Calculated properties

Formula  Space group  Case  Method  Remark  Result  experiment
(10-11)-oriented Si₃Yb₅ surface  P6₃/mcm  slab thickness = 7.1 Å  DFT (PBEsol)  doubtful: the cells may differ in a second way, such as a distortion that only some of them made, so their differences needn't come from the stated change  surface energy 1.09 J/m²  -
Al₃AsIn₄Sb₆  Cm  neutral As self-interstitial, 42 atoms/cell  r2SCAN meta-GGA  doubtful  net spin moment of the cell 0.498 μB; largest spin moment on one atom 0.060 μB  -
Pb₆SSe₃Te₂  P4mm  neutral S antisite on the Se site (site 3 of 3), 24-site supercell, all Δμ = 0 relative to the elemental phases  r2SCAN meta-GGA  -  formation energy 0.10 eV  -
(11-20)-oriented CaCu₂Ge₂Y surface  P-3m1  slab thickness = 6.3 Å  WC  doubtful: it includes the strain energy of another functional's geometry  surface energy 1.55 J/m²  -
Ti2TaSb  P4/mmm  (110) surface, 9.7 Å film  DFT (PBEsol)  -  work function 4.34 eV  -
CdHg3Te4  R3m  neutral Te vacancy (site 3 of 4), 32-atom cell, from the pure elements  PBEsol+D3  doubtful: it includes the strain energy of another functional's geometry  formation energy 3.07 eV  -
Al₂AuTi  P4/mmm  neutral missing Ti atom, 32 atoms/cell  v2-sregTM  -  density of states within about 0.4 eV of the Fermi level 0.493 states/eV per atom  -
AlAu₁₄Mg  P4/mmm  -  r2SCAN meta-GGA  -  lattice constant a 5.830 Å; lattice constant c 8.121 Å  -
Cu3VSe4  P-43m  Zn substituting for Cu, 1 in 12  r2SCAN+rVV10  doubtful: it includes the strain energy of another functional's geometry  substitution energy 0.05 eV  -
Ni₃P  Cmcm  -  DFT-LDA  doubtful: it includes the strain energy of another functional's geometry  formation energy -0.52 eV per atom  Ni3P (I-4): formation enthalpy = -192 kJ/mol (give or take 0.021, interpolated from the trend with composition, by direct drop calorimetry)
GeNbSi₃W  P4mm  neutral missing Ge atom, 24 atoms/cell  r2SCAN+rVV10  -  density of states within about 0.4 eV of the Fermi level 0.407 states/eV per atom  -
(0 0 1)-oriented Ba₂CuO₄ surface  I4/mmm  slab thickness = 19.1 Å  DFT (PBEsol)  -  density of states within about 0.2 eV of the Fermi level 0.644 states/eV per atom  -
(1 1 0)-oriented O₃SnSr surface  Cmcm  slab thickness = 12.2 Å  HISS  -  ionization energy 6.30 eV  O3SnSr (Pnma): ionisation energy = 8.024 eV (film, 11 nm, in situ UPS)
MoP₃TaW  R3  -  rMS-RPBEl  -  density of states within about 0.4 eV of the Fermi level 0.443 states/eV per atom  -
Zr3Pd2In  P4/mmm  -  HSE06 hybrid DFT  doubtful: it includes the strain energy of another functional's geometry  formation energy -0.58 eV per atom  -
MnPt7  I4/mmm  -  DFT (PBEsol)  -  density of states within about 0.4 eV of the Fermi level 1.073 states/eV per atom; largest spin moment on one atom 3.932 μB  -
AlAs₄BGa₂  R3m  neutral missing B atom, 72-site supercell, all Δμ = 0 relative to the elemental phases  DFT-LDA  doubtful: it includes the strain energy of another functional's geometry  formation energy -0.04 eV  -
Au₂NbV₃  Amm2  -  PET-OMat-S (machine-learned potential)  -  bulk modulus 170 GPa  -
1T-VSe2  P-3m1  Sb substituting for Se, 1 in 18  N12  -  density of states within about 0.4 eV of the Fermi level 0.746 states/eV per atom; spin polarisation near the Fermi level 5.27 %; net spin moment of the cell 4.447 μB; largest spin moment on one atom 0.911 μB  -
Ni₂Si₃V  P-4m2  Ti substituting for vanadium, 1 out of 4  DFT (PBEsol)  -  substitution energy -1.06 eV  -
(0 0 1)-oriented InPt₃Rh surface  Cmcm  slab thickness = 7.9 Å  MACE-MPA-0 (machine-learned potential)  -  surface energy 1.69 J/m²  -
(0 0 1)-oriented SnTi₂ surface  Pnma  slab thickness = 17.1 Å  r2SCAN meta-GGA  -  work function 3.40 eV  -
Zn5S3Te2  Cm  neutral Te vacancy (site 2 of 2), 30-atom cell, from the pure elements  DFT (PBEsol)  -  formation energy 2.18 eV  -
INU  P4/nmm  freestanding sheet, 2 ML  LDA+U  -  calculated band gap 0.90 eV  -
Ga4PAs2Sb  Pm  -  optB86b-vdW  doubtful: the k-points may have missed a band edge, or a crossing of bands  calculated gap between filled and empty levels 0.088 eV  -
(1 1 0)-oriented Ge₂Mo₂Si₈W₃ surface  C2/m  slab thickness = 7.8 Å  HSE06 hybrid DFT  doubtful: it includes the strain energy of another functional's geometry  surface energy 2.62 J/m²  -
Ag₉In₅  P3m1  -  OFR2  doubtful  density of states within about 0.4 eV of the Fermi level 0.318 states/eV per atom  -
GeBi2S4  R-3m  sheet, 2 layers  rVV10  -  hole mass (harmonic mean over directions) 0.516 m_e  -
SrCuAs  P-6m2  (11-20) surface, 10.4 Å film  HSE06 hybrid DFT  doubtful: this k-mesh is coarse for a metal  electron affinity 2.96 eV  -
dhcp FeH  P63/mmc  (11-20) surface, 6.5 Å film  r2SCAN meta-GGA  -  work function 3.80 eV  -
(1 0 0)-oriented AgS₂Sb surface  P2/c  slab thickness = 9.8 Å  HSE06 hybrid DFT  -  electron affinity 3.91 eV  -
Ga₄Rh₅Ta  P4/mmm  In substituting for Ga (site 2 of 2), 1 out of 16  HSE06 hybrid DFT  -  density of states within about 0.4 eV of the Fermi level 0.280 states/eV per atom  -